First-principles data

Calculations on triclinic Al₃GaO₄ (space group P1) (-2.4% [001] uniaxial strain) with DFT-HSE06 yield a calculated smallest direct gap of 3.744 eV.
Calculations on hexagonal HfRhPt (space group P6₃/mmc) with DFT-PBEsol yield a minimum optical phonon frequency ω_min at the Γ point (imaginary modes negative) of 42.68 cm^-1, a ρ_ab (phonon-limited, 300 K) of 48.26 μΩ cm, a phonon-limited resistivity along the c axis at 300 K of 38.89 μΩ cm, an electron-phonon coupling constant λ of 0.518 and an electronic MFP λ_e (T = 300 K) of 4.163 nm.
Calculations on trigonal AgAlS₂ (space group P3m1) with DSH yield a calculated band gap of 3.01 eV. Measurements on AgAlS2 (I-42d) find a band gap of 3.19 eV (the energy of the direct band-edge exciton, at 300 K, by thermoreflectance spectroscopy, on a single crystal).
Calculations on cubic Fr₂MoCuI₆ (space group Fm3̄m) (at 0.5 GPa) with PBE0 (remark: not the ground state) yield a minimum optical phonon frequency ω_min at the Γ point (imaginary modes negative) of -26.73 cm^-1.